DFT results

When Pb3S2Se (space group P-3m1) is calculated with DFT-PBE, the C44 is 42.15 GPa, the Hill-averaged Poisson ratio is 0.259, the polycrystalline P-wave velocity is 3.443 km/s, the transverse elastic wave velocity in the polycrystal is 1.963 km/s and the θD from the mean sound velocity is 214.1 K.
We ran DFT-r2SCAN on Mg3ZnSe3S (space group Cm) and found that its ρ_calc is 3.464 g/cc, its mean nearest-neighbour distance is 2.466 Å, its lattice parameter a is 15.09 Å, its b lattice parameter is 4.112 Å, its unit-cell edge length c is 7.116 Å and its β (conventional cell) is 117.9 °.
When LiZr (space group P4/nmm) is calculated with DFT-r2SCAN, the calculated band gap Eg is 0.0 eV.
When a BaO6SrTiZr(100) slab (space group I-4) (8.6 Å thick) is calculated with DFT-PBEsol, the CBM depth below vacuum is 3.2 eV.
When a neutral N vacancy in HfTaCN (space group R3m) (28-atom cell, from the pure elements) is calculated with DFT-PBE (remark: doubtful: it includes the strain energy of another functional's geometry), the formation energy is 2.6 eV.
We ran DFT-PBE on neutral interstitial oxygen (O_i) in C3Hf2Mo2 (space group R3m) (supercell size: 28 atoms, reference: pure elements) (remark: doubtful) and found that its formation energy is 0.7 eV.
When a C11b NbSi2(100) slab (space group I4/mmm) (6.6 Å thick) is calculated with MACE-MPA-0 (machine-learned potential), the surface energy is 2.0 J/m^2.
We ran DFT-PBEsol on MoN2Ti3 (space group Imm2) and found that its volume is 12 Å3/atom.
We ran DFT-HSE06 on an AlAsInP(11-20) slab (space group R3m) (4.0 Å thick) and found that its ionisation energy is 6.0 eV.
When a sheet of Pt5S2Se8 (space group C2/m) (1 layer) is calculated with optB88-vdW, the cleavage energy is 0.4 J/m^2.
When LaY (space group P-6m2) is calculated with SevenNet-l3i5 (machine-learned potential), the incompressibility is 32 GPa.
We ran RPBE on CuPt (space group P4/mmm) and found that its volume is 14 Å3/atom.
We ran DFT-PBEsol on substitutional titanium on the magnesium site (Ti_Mg) in LiMgPtSn (space group F-43m) (1 of 8 replaced) and found that its electronic DOS in a window of about ±0.4 eV centered on the Fermi energy is 0.261 states/eV per atom.
When substitutional bismuth on the tin site (Bi_Sn) in MoSiSn (space group P3212) (1 of 9 replaced) is calculated with rev-vdW-DF2 (remark: doubtful: it includes the strain energy of another functional's geometry), the substitution energy E_sub is 1.5 eV.
We ran DFT-PBEsol on a neutral carbon-on-silicon antisite defect (C_Si) (3-fold site) in CGeSi2 (space group R3m) (28-atom simulation cell) and found that its electronic DOS in a window of about ±0.4 eV centered on the Fermi energy is 0.257 states/eV per atom.
We ran PET-OMat-S (machine-learned potential) on Br substituting for Se (site 1 of 2) in Na2Ga2Se3 (space group C2/m) (1 in 12) and found that its substitution energy E_sub is 0.1 eV.
When a NaS2Y(11-20) slab (space group R-3m) (9.8 Å thick) is calculated with DFT-r2SCAN, the CBM depth below vacuum is 2.7 eV.
We ran DFT-PBE on a neutral antimony self-interstitial (Sb_i) in rock salt SbY (yttrium-rich, 32 atoms/cell) (remark: doubtful: it includes the strain energy of another functional's geometry) and found that its formation energy is 6.8 eV.
We ran PET-MAD-S 1.6+D3(BJ) (machine-learned potential) on In2Ga3AlAs6 (space group C2) and found that its formation energy from the elements is -0.4 eV/atom.
When BiSbSe2Te (space group C2/m) is calculated with PBE+D3(BJ), the mean spacing of neighbouring layers is 9.607 Å.
When BiBrCl5Cs2In (space group I4mm) is calculated with PET-OMat-S (machine-learned potential), the highest Gamma-point phonon wavenumber of the calculated cell is 232.7 cm^-1.
When hexagonal Ag2O (space group P-3m1) is calculated with BLYP, the volume is 16 Å3/atom. When Ag2O (Pn-3m) is measured, the volume is 17.50 Å³/atom (diffraction).
When the (100) surface of AlGaN2 (space group P-4m2) (11.0 Å film) is calculated with PBE+D3(BJ), the CBM depth below vacuum is 3.6 eV.
We ran DFT-PBE on Al4B19GeSb24 (space group P3m1) and found that its electronic DOS in a window of about ±0.4 eV centered on the Fermi energy is 0.139 states/eV per atom.